First-principles data

With r2SCAN meta-GGA, we obtain for AlGa (space group Amm2) a lattice parameter a of 8.640 angstrom, a b-axis length of 2.793 angstrom, a c-axis lattice parameter of 8.707 angstrom, a D_calc of 4.585 g/cc, an average nearest-neighbor distance ⟨d_NN⟩ of 2.749 angstrom and a shortest interatomic distance involving Ga of 2.742 angstrom.

Calculations on Fe6Ga2N (space group P4/mmm) with GGA-PBEsol yield a lattice parameter a of 3.703 angstrom, a c-axis lattice parameter of 7.050 angstrom, a D_calc of 8.389 g/cc, an average nearest-neighbor distance ⟨d_NN⟩ of 2.150 angstrom, a distance from gallium to the closest atom in its first coordination shell of 2.539 angstrom and a first-shell Ga bond distance (max.) of 2.621 angstrom.

In the lab, NiO (face-centred cubic, Fm-3m) shows a = 4.168 Å. In the lab, NiO (fcc, Fm-3m) shows a density of 6.72 g/cm³. Calculations on rock-salt NiO (magnetic ordering: ferromagnetic) with GGA-PBEsol yield a lattice parameter a of 4.115 angstrom, a D_calc of 7.118 g/cc and an average nearest-neighbor distance ⟨d_NN⟩ of 2.058 angstrom.

Calculations on Sn2SiGe5C2 (space group Cm) (+2% (001) biaxial strain) with r2SCAN meta-GGA yield a lattice parameter a of 12.76 angstrom, a b-axis length of 3.849 angstrom, a c-axis lattice parameter of 9.450 angstrom, a D_calc of 5.385 g/cc, an average nearest-neighbor distance ⟨d_NN⟩ of 2.229 angstrom and a distance from tin to the closest atom in its first coordination shell of 2.269 angstrom.

Calculations on LiYbCd (space group P-6m2) (uniaxially strained by -4.5% along [11-20]) with r2SCAN meta-GGA yield a lattice parameter a of 4.942 angstrom, a c-axis lattice parameter of 10.89 angstrom, a D_calc of 6.545 g/cc, an average nearest-neighbor distance ⟨d_NN⟩ of 2.938 angstrom, a distance from ytterbium to the closest atom in its first coordination shell of 3.271 angstrom and a first-shell Yb bond distance (max.) of 3.638 angstrom.

With GGA-PBEsol, we obtain for Fe6Co2MnNi (space group P4mm) (P4mm ordering, 14% unlike pairs) a lattice parameter a of 2.797 angstrom, a c-axis lattice parameter of 14.01 angstrom, a D_calc of 8.584 g/cc and an average nearest-neighbor distance ⟨d_NN⟩ of 2.417 angstrom.

With r2SCAN meta-GGA, we obtain for NbSn (space group I4/mmm) (+0.8% uniaxial strain along [001]) a lattice parameter a of 3.455 angstrom, a c-axis lattice parameter of 15.19 angstrom, a D_calc of 7.752 g/cc, an average nearest-neighbor distance ⟨d_NN⟩ of 2.881 angstrom, a distance from tin to the closest atom in its first coordination shell of 2.921 angstrom and a first-shell Sn bond distance (max.) of 3.053 angstrom.

With rVV10, we obtain for VHf2SeS5 (space group Cm) (at 1 GPa) a lattice parameter a of 6.188 angstrom, a b-axis length of 10.68 angstrom, a c-axis lattice parameter of 5.761 angstrom, a D_calc of 5.644 g/cc, an average nearest-neighbor distance ⟨d_NN⟩ of 2.466 angstrom and a distance from vanadium to the closest atom in its first coordination shell of 2.419 angstrom.

Calculations on an atomically thin sheet of BiSb3SeTe5 (uniaxial strain of +1% in the sheet plane, transverse to the shortest primitive vector) with r2SCAN meta-GGA yield a lattice parameter a of 4.272 angstrom, a b-axis length of 7.501 angstrom, an average nearest-neighbor distance ⟨d_NN⟩ of 2.936 angstrom, a distance between the outermost atomic planes of 7.502 angstrom, a distance from tellurium to the closest atom in its first coordination shell of 2.931 angstrom and a first-shell Te bond distance (max.) of 3.375 angstrom.

With GGA-PBEsol, we obtain for In3BSb4 (space group R-3m) (at 6 GPa) a lattice parameter a of 3.697 angstrom, a c-axis lattice parameter of 45.20 angstrom, a D_calc of 7.843 g/cc, an average nearest-neighbor distance ⟨d_NN⟩ of 2.782 angstrom and an average distance from the Sb site to its first coordination shell of 2.801 angstrom.

Calculations on USn (space group R-3m) (uniaxially strained by +2.4% along [0001]) with GGA-PBEsol yield a lattice parameter a of 3.070 angstrom, a c-axis lattice parameter of 16.94 angstrom, a D_calc of 12.86 g/cc, an average nearest-neighbor distance ⟨d_NN⟩ of 3.070 angstrom, a distance from tin to the closest atom in its first coordination shell of 3.070 angstrom and a first-shell Sn bond distance (max.) of 3.333 angstrom.

With r2SCAN meta-GGA, we obtain for ScBN2 (space group C2/m) a lattice parameter a of 11.15 angstrom, a b-axis length of 2.701 angstrom, a c-axis lattice parameter of 5.480 angstrom, a D_calc of 3.744 g/cc, an average nearest-neighbor distance ⟨d_NN⟩ of 1.646 angstrom and a cell angle beta (conventional cell) of 115.7 °.

Calculations on BiSbP2Te6 (space group Cm) (-3% biaxial strain in the (100) plane) with r2SCAN+D3(BJ) yield a lattice parameter a of 14.86 angstrom, a b-axis length of 3.982 angstrom, a c-axis lattice parameter of 10.11 angstrom, a D_calc of 6.470 g/cc, an average nearest-neighbor distance ⟨d_NN⟩ of 2.743 angstrom and a distance from tellurium to the closest atom in its first coordination shell of 2.537 angstrom.

Measurements on CuWO3F2 (P21/m) find a = 5.223, b = 9.599, c = 3.67 Å (cell quoted from ICSD 60759, on the paper's own axes). Calculations on CuWO3F2 (space group P21/m) (at 8 GPa) with r2SCAN meta-GGA yield a lattice parameter a of 3.651 angstrom, a b-axis length of 9.220 angstrom, a c-axis lattice parameter of 5.139 angstrom, a D_calc of 6.723 g/cc, an average nearest-neighbor distance ⟨d_NN⟩ of 1.844 angstrom and a distance from oxygen to the closest atom in its first coordination shell of 1.756 angstrom.

With HSE06 hybrid DFT, we obtain for ThZrTiO6 (space group Cm) (uniaxially strained by +0.8% along [100]) a lattice parameter a of 10.34 angstrom, a b-axis length of 3.882 angstrom, a c-axis lattice parameter of 7.135 angstrom, a D_calc of 6.268 g/cc, an average nearest-neighbor distance ⟨d_NN⟩ of 1.994 angstrom and a distance from thorium to the closest atom in its first coordination shell of 2.310 angstrom.

With r2SCAN+rVV10, we obtain for SnTe3 (space group P4/nmm) (starting from the P4/nmm structure) a lattice parameter a of 4.407 angstrom, a c-axis lattice parameter of 13.03 angstrom, a D_calc of 6.582 g/cc, an average nearest-neighbor distance ⟨d_NN⟩ of 3.083 angstrom and a shortest interatomic distance involving Sn of 3.049 angstrom.

With r2SCAN+D3(BJ), we obtain for Al6Te7Se (space group Pm) a lattice parameter a of 7.010 angstrom, a b-axis length of 3.955 angstrom, a c-axis lattice parameter of 13.56 angstrom, a D_calc of 5.074 g/cc, an average nearest-neighbor distance ⟨d_NN⟩ of 2.663 angstrom and a cell angle beta (conventional cell) of 99.27 °.

Calculations on β-MgMoO4 (space group C2/m) (uniaxially strained by +1.5% along [100]) with HSE06 hybrid DFT yield a lattice parameter a of 10.45 angstrom, a b-axis length of 9.241 angstrom, a c-axis lattice parameter of 7.013 angstrom, a D_calc of 3.778 g/cc, an average nearest-neighbor distance ⟨d_NN⟩ of 1.801 angstrom and a distance from molybdenum to the closest atom in its first coordination shell of 1.726 angstrom.

Calculations on Ba3B2Cr3O12 (space group P-62m) with PBE+U yield a lattice parameter a of 8.800 angstrom and a c-axis lattice parameter of 3.789 angstrom.

With r2SCAN meta-GGA, we obtain for La3Pd2Ge4 (space group C2/m) (uniaxially strained by -1% along [010]) a lattice parameter a of 11.52 angstrom, a b-axis length of 4.290 angstrom, a c-axis lattice parameter of 8.636 angstrom, a D_calc of 7.308 g/cc, an average nearest-neighbor distance ⟨d_NN⟩ of 2.724 angstrom and a distance from lanthanum to the closest atom in its first coordination shell of 3.233 angstrom.

With r2SCAN meta-GGA, we obtain for TaNb2Ni2Al7 (space group Cm) (at 16 GPa) a lattice parameter a of 13.15 angstrom, a b-axis length of 5.245 angstrom, a c-axis lattice parameter of 4.770 angstrom, a D_calc of 6.810 g/cc, an average nearest-neighbor distance ⟨d_NN⟩ of 2.582 angstrom and a distance from tantalum to the closest atom in its first coordination shell of 2.626 angstrom.

Calculations on Co5Ga3 (space group Cmmm) with r2SCAN meta-GGA yield a lattice parameter a of 5.687 angstrom, a b-axis length of 8.075 angstrom, a c-axis lattice parameter of 4.033 angstrom, a D_calc of 9.035 g/cc and an average nearest-neighbor distance ⟨d_NN⟩ of 2.448 angstrom.

Calculations on CrSCl (space group P3m1) (at 4 GPa) with rev-vdW-DF2 yield a lattice parameter a of 3.357 angstrom, a c-axis lattice parameter of 5.420 angstrom, a D_calc of 3.751 g/cc, an average nearest-neighbor distance ⟨d_NN⟩ of 2.347 angstrom, a distance from chromium to the closest atom in its first coordination shell of 2.298 angstrom and a first-shell Cr bond distance (max.) of 2.445 angstrom.

With GGA-PBEsol, we obtain for RuCoNiCu2Al5 (space group Amm2) (uniaxially strained by -3.6% along [001]) a lattice parameter a of 3.042 angstrom, a b-axis length of 4.069 angstrom, a c-axis lattice parameter of 19.68 angstrom, a D_calc of 6.552 g/cc, an average nearest-neighbor distance ⟨d_NN⟩ of 2.467 angstrom and a distance from cobalt to the closest atom in its first coordination shell of 2.414 angstrom.

With r2SCAN meta-GGA, we obtain for BaScAgSe3 (space group P21/m) (-1.6% (001) biaxial strain) a lattice parameter a of 8.207 angstrom, a b-axis length of 4.088 angstrom, a c-axis lattice parameter of 9.645 angstrom, a D_calc of 5.675 g/cc, an average nearest-neighbor distance ⟨d_NN⟩ of 2.758 angstrom and a distance from barium to the closest atom in its first coordination shell of 3.226 angstrom.

Calculations on SrTiV2O8 (space group P-3m1) (+1.2% (11-20) biaxial strain) with HSE06 hybrid DFT yield a lattice parameter a of 5.526 angstrom, a c-axis lattice parameter of 6.810 angstrom, a D_calc of 3.405 g/cc, an average nearest-neighbor distance ⟨d_NN⟩ of 1.788 angstrom, a distance from vanadium to the closest atom in its first coordination shell of 1.627 angstrom and a first-shell V bond distance (max.) of 1.730 angstrom.

Experimentally, Ta3Sn (Pm-3n) has a = 5.277 Å (A15, low state of order). With r2SCAN meta-GGA, we obtain for Ta3Sn (space group Pm-3n) a lattice parameter a of 5.299 angstrom, a D_calc of 14.77 g/cc, an average nearest-neighbor distance ⟨d_NN⟩ of 2.728 angstrom, a distance from tantalum to the closest atom in its first coordination shell of 2.649 angstrom and a first-shell Ta bond distance (max.) of 3.245 angstrom.

Calculations on Hf2NbSe2Te4 (space group P3m1) with r2SCAN+D3(BJ) yield a lattice parameter a of 3.786 angstrom, a c-axis lattice parameter of 19.84 angstrom, a D_calc of 7.537 g/cc, an average nearest-neighbor distance ⟨d_NN⟩ of 2.778 angstrom, a distance from hafnium to the closest atom in its first coordination shell of 2.673 angstrom and a first-shell Hf bond distance (max.) of 2.847 angstrom.

With GGA-PBEsol, we obtain for Fe2CoNiGe8 (space group Immm) a lattice parameter a of 6.081 angstrom, a b-axis length of 8.053 angstrom, a c-axis lattice parameter of 8.054 angstrom, a D_calc of 6.823 g/cc and an average nearest-neighbor distance ⟨d_NN⟩ of 2.281 angstrom.

With r2SCAN meta-GGA, we obtain for Nb3W2Mo3 (space group Immm) (+1% (001) biaxial strain) a lattice parameter a of 3.234 angstrom, a b-axis length of 4.561 angstrom, a c-axis lattice parameter of 18.07 angstrom, a D_calc of 11.64 g/cc, an average nearest-neighbor distance ⟨d_NN⟩ of 2.738 angstrom and a distance from niobium to the closest atom in its first coordination shell of 2.774 angstrom.

Calculations on VCrPt6 (space group P4/mmm) with GGA-PBEsol yield a lattice parameter a of 3.864 angstrom, a c-axis lattice parameter of 7.734 angstrom, a D_calc of 18.31 g/cc and an average nearest-neighbor distance ⟨d_NN⟩ of 2.719 angstrom.

With r2SCAN meta-GGA, we obtain for Nb4W5 (space group I4/mmm) (uniaxially strained by +1.2% along [110]) a lattice parameter a of 9.704 angstrom, a c-axis lattice parameter of 3.201 angstrom, a D_calc of 14.22 g/cc, an average nearest-neighbor distance ⟨d_NN⟩ of 2.751 angstrom, a distance from niobium to the closest atom in its first coordination shell of 2.743 angstrom and a first-shell Nb bond distance (max.) of 3.345 angstrom.